Computed values

* trigonal BeCd2Se3 (space group P3m1, #156): r²SCAN (remark: without LO-TO splitting) highest Γ-point phonon frequency 547 1/cm
* trigonal InAlP2 (space group P3m1, #156), uniaxial strain ∥ [0001]: -0.75%: r²SCAN volume 22.9 A^3/atom
* rutile SnO2 (space group P42/mnm): optB88-vdW volume 12.7 A^3/atom [experiment: volume 11.91 Å³/atom (diffraction)]
* Pt3ZrS5Te3 (space group P3m1): r2SCAN+D3(BJ) lowest zone-centre optic mode frequency (negative when imaginary) 21.78 1/cm